According to DFT-r2SCAN, trigonal Mn2FeNi9 (P-3m1) has a largest atomic moment of 3.54 μB, a magnetisation of 1.44 T, a size of the spin polarisation at Fermi level of 29 % and a lead of parallel spins over the best other order of 76 meV per magnetic atom. At the DFT-r2SCAN level, tetragonal MgMnIr (P4/nmm) shows a largest atomic moment of 3.78 μB, a magnetisation of 0.00 T, a size of the spin polarisation at Fermi level of 0.00 % and a lead of parallel spins over the best other order of -224 meV per magnetic atom. According to DFT-r2SCAN, CrGa4Ge (P4/mmm) has a largest atomic moment of 2.40 μB, a magnetisation of 0.00 T, a size of the spin polarisation at Fermi level of 0.00 % and a lead of parallel spins over the best other order of -109 meV per magnetic atom. According to DFT-r2SCAN, triclinic GaRuNbO6 (P-1) has a largest atomic moment of 1.00 μB, a magnetisation of 0.01 T and a size of the spin polarisation at Fermi level of 52 %. At the DFT-r2SCAN level, La3CuO4N (C2/m) shows a largest atomic moment of 0.37 μB, a magnetisation of 0.00 T and a lead of parallel spins over the best other order of -46.2 meV per magnetic atom. According to r²SCAN+U, rhombohedral Cs2NiFeO4 (R-3) has a largest atomic moment of 3.62 μB, a magnetisation of 0.00 T and a lead of parallel spins over the best other order of -400 meV per magnetic atom. At the DFT-r2SCAN level, tetragonal Ti4MnBi2 (I4/mcm) shows a largest atomic moment of 2.33 μB, a magnetisation of 0.08 T, a size of the spin polarisation at Fermi level of 78 % and a lead of parallel spins over the best other order of 27 meV per magnetic atom. According to r²SCAN+U, monoclinic CoGa2O5 (C2/m) has a largest atomic moment of 1.08 μB, a magnetisation of 0.00 T and a lead of parallel spins over the best other order of -12 meV per magnetic atom. According to r²SCAN+U+rVV10, alpha-PbO2-type MnF2 has a largest atomic moment of 4.23 μB, a magnetisation of 0.00 T and a lead of parallel spins over the best other order of -18.6 meV per magnetic atom. In the lab, MnF2 (P42/mnm) shows an ordered moment of 5.12 μB (for Mn, neutron powder diffraction). At the DFT-r2SCAN level, CuMn2WN4 (I-4) shows a largest atomic moment of 3.62 μB, a magnetisation of 0.09 T, a size of the spin polarisation at Fermi level of 4 % and a lead of parallel spins over the best other order of -118 meV per magnetic atom. At the DFT-r2SCAN level, trigonal Fe2SnGe (P-3m1) (remark: the magnetic order is undecided) shows a largest atomic moment of 2.60 μB, a magnetisation of 0.49 T, a size of the spin polarisation at Fermi level of 13 % and a lead of parallel spins over the best other order of -4 meV per magnetic atom. At the r²SCAN+rVV10 level, triclinic YAgTa2Te6 (P-1) (remark: the magnetic order is undecided) shows a largest atomic moment of 0.21 μB, a magnetisation of 0.00 T, a size of the spin polarisation at Fermi level of 0.00 % and a lead of parallel spins over the best other order of -1 meV per magnetic atom. At the DFT-PBEsol level, Sr12Co5FeGa6As6O18 (C222) (remark: the magnetic order is undecided) shows a largest atomic moment of 0.32 μB, a magnetisation of 0.02 T and a size of the spin polarisation at Fermi level of 32 %. At the DFT-PBEsol level, Lu2Ta5V3Fe20 (I-4m2) shows a largest atomic moment of 1.52 μB, a magnetisation of 0.67 T and a size of the spin polarisation at Fermi level of 17 %. According to r²SCAN+rVV10, monoclinic NiAs2S4 (P21/m) has a largest atomic moment of 1.34 μB, a magnetisation of 0.00 T and a lead of parallel spins over the best other order of -36 meV per magnetic atom. According to r²SCAN+U, Zn3Cr2O8 (Cmce) has a largest atomic moment of 1.00 μB, a magnetisation of 0.16 T, a size of the spin polarisation at Fermi level of 100 % and a lead of parallel spins over the best other order of 13 meV per magnetic atom.